Calculated properties

* BaHSI in P63mc, La substituting for Ba, 1 in 8: PBEsol lattice constant a 5.122 angstrom, c-axis length 10.96 angstrom, mean dopant–neighbour distance over the 3 closest atoms 2.892 angstrom, volumetric strain based on volume per atom -3.748 %
* tetragonal CaZrNb<sub>2</sub>O<sub>8</sub> (calcium zirconium niobium oxide) in No. 119: mBJ CBM effective mass 0.97 mₑ
* 4H-NbSe2 in P-6m2, Hf substituting for Nb (site 3 of 3), 1 in 12: r2SCAN (remark: doubtful: it includes the strain energy of another functional's geometry) substitution energy E<sub>sub</sub> -0.69 eV
* cubic NaLi<sub>2</sub>Sb (sodium lithium antimonide) in No. 225, neutral Na-on-Li antisite defect, 32-site supercell, all Δμ = 0 relative to the elemental phases: HSE06 (remark: doubtful: it includes the strain energy of another functional's geometry) defect formation enthalpy ΔH<sub>f</sub> 0.61 eV
* orthorhombic Pb<sub>3</sub>TeO<sub>4</sub>I<sub>2</sub>(010) surface in No. 38, 8.6 Å thick: HISS+SOC ionization potential 6.92 eV
* orthorhombic NaO<sub>3</sub> (sodium oxide) in No. 44, (100)-oriented surface, 9.3 Å thick: PBEsol (remark: doubtful: the cells may differ in a second way, such as a distortion that only some of them made, so their differences needn't come from the stated change) average DOS within approximately ±0.2 eV of the Fermi level 0.446 states/eV per atom
* Fe3Al in I4/mmm, (100) surface, 4.0 Å film: PBEsol avg. NN distance r<sub>NN</sub> 2.372 angstrom, film thickness (nucleus to nucleus) 2.562 angstrom, minimum atomic pair distance r<sub>min</sub> 2.266 angstrom
* orthorhombic CaMgGe (calcium magnesium germanide) in No. 62: HSE06 lattice constant a 7.515 angstrom, b-axis length 4.452 angstrom, c-axis length 8.360 angstrom, ρ 3.254 g cm⁻³, avg. NN distance r<sub>NN</sub> 2.874 angstrom, minimum atomic pair distance r<sub>min</sub> 2.759 angstrom [measured: b = 4.42, c = 8.34 Å (on the paper's own axes)]
* rhombohedral Sr-Ir-Zn compound SrIrZn<sub>2</sub> in No. 166: PBEsol volume 21.1 Å3/atom
* trigonal ordered Sn<sub>0.2</sub>Si<sub>0.8</sub>C in No. 156, B at the Si position (site 1 of 4), 1 in every 16 substituted: r2SCAN substitution energy E<sub>sub</sub> 2.65 eV
* Ag2PO4 in Fddd, S substituting for P, 1 in 6: PBEsol lattice constant a 5.327 angstrom, b-axis length 11.63 angstrom, c-axis length 11.86 angstrom, mean dopant–neighbour distance over the 4 closest atoms 1.492 angstrom, volumetric strain based on volume per atom 0.097 %
* tetragonal Hf-Ru-Pd-Bi compound Hf<sub>2</sub>RuPdBi<sub>2</sub>(010) surface in No. 122, 9.0 Å thick: HISS+SOC ionization potential 3.99 eV
* tetragonal NaAlI<sub>4</sub> (sodium aluminum iodide) in No. 82: mBEEF calculated max. energy gap near E<sub>F</sub> 4.574 eV, calculated highest occupied to lowest unoccupied eigenvalue gap 4.574 eV
* monoclinic Ga<sub>4</sub>Al<sub>2</sub>AsSb<sub>5</sub>(100) surface in No. 5, 12.8 Å thick: HSE06 ionization potential 5.05 eV
* orthorhombic Au-Ag-In compound Au<sub>8</sub>AgIn<sub>2</sub> in No. 71, neutral native Ag interstitial, cell size N<sub>atoms</sub> = 33: r2SCAN+SOC average DOS within approximately ±0.4 eV of the Fermi level 0.306 states/eV per atom
* La2CuZn4Al3 in P-4m2, Cd substituting for Al (4-fold site), 6.67% Cd: r2SCAN average DOS within approximately ±0.4 eV of the Fermi level 0.433 states/eV per atom
* GaAl5 in P-3m1, (10-10) surface, 7.4 Å film: PBEsol work function φ 4.23 eV
* tetragonal Ba<sub>2</sub>Sr<sub>2</sub>P<sub>2</sub>O(100) surface in No. 139, 7.2 Å thick: PBEsol γ<sub>surf</sub> 0.87 J/m2
* rock salt SnSe in No. 225, Br at the Se position, 1 in every 16 substituted: SevenNet-l3i5 (machine-learned potential) (remark: doubtful) substitution energy E<sub>sub</sub> -0.07 eV
* tetragonal La-Sc-Ga compound LaScGa<sub>6</sub> in No. 123: HSE06 average DOS within approximately ±0.4 eV of the Fermi level 0.365 states/eV per atom
* monoclinic Ca<sub>2</sub>Bi<sub>2</sub>Te<sub>3</sub>SeBr<sub>2</sub> in No. 8: r2SCAN calculated band-gap energy 1.67 eV
* monoclinic Pb<sub>4</sub>Sn<sub>2</sub>S<sub>5</sub>Se in No. 6: HSE06 calculated max. energy gap near E<sub>F</sub> 0.358 eV, calculated highest occupied to lowest unoccupied eigenvalue gap 0.358 eV
* A15 Ta<sub>3</sub>Au, W at the Ta position, 1 in every 24 substituted: r2SCAN average DOS within approximately ±0.4 eV of the Fermi level 1.054 states/eV per atom
* monoclinic KFeSe<sub>2</sub> (potassium iron selenide) in No. 15, Mn at the Fe position, 1 in every 8 substituted: PBEsol (remark: doubtful: the moment doesn't fit the electron count, so bands are partly filled on this k-mesh) M<sub>tot</sub> per cell 0.820 μ_B, maximum local spin moment 2.750 μ_B
* rhombohedral Ba<sub>4</sub>Sr<sub>3</sub>CaTe<sub>8</sub> (barium strontium calcium telluride) in No. 166: r2SCAN+rVV10 (remark: doubtful: it includes the strain energy of another functional's geometry) energy of mixing ΔE<sub>mix</sub> (reference states: BaSrTe<sub>2</sub> and BaCaTe<sub>2</sub>, both in space group R-3m) 3.774 meV atom⁻¹
* Mg-Pd-Ag compound Mg<sub>5</sub>PdAg<sub>4</sub>, film, in (101) orientation,, roughly 13 Å in thickness, corresponding to a {510} face of the cubic parent: HSE06 calculated band-gap energy 0.00 eV
* orthorhombic Zr-Rh-Pd-Ni compound ZrRhPdNi in No. 47, Fe at the Rh position, 1 in every 8 substituted: N12 average DOS within approximately ±0.4 eV of the Fermi level 0.779 states/eV per atom, spin polarization ratio near the Fermi energy -16.63 %, maximum local spin moment 2.347 μ_B
* rhombohedral TiAlN<sub>2</sub> (titanium aluminum nitride) in No. 166, (11-20)-oriented surface, 5.8 Å thick: r2SCAN avg. NN distance r<sub>NN</sub> 1.962 angstrom, film thickness (nucleus to nucleus) 4.345 angstrom, minimum atomic pair distance r<sub>min</sub> 1.919 angstrom
* monoclinic PbGeSn<sub>4</sub>S<sub>4</sub>TeSe in No. 8: OFR2 (remark: doubtful: it includes the strain energy of another functional's geometry) formation energy per atom -0.36 eV/atom
* hexagonal Mg-Zr compound Mg<sub>3</sub>Zr<sub>4</sub>(0001) surface in No. 176, 7.5 Å thick: PBEsol work function φ 4.04 eV
* orthorhombic ScAgHfS<sub>4</sub> (scandium silver hafnium sulfide) in No. 74: SCAN (remark: doubtful: it includes the strain energy of another functional's geometry) formation energy per atom -1.62 eV/atom
* CdZn3Se3Te in R3m: HSE06 volume 26.0 Å3/atom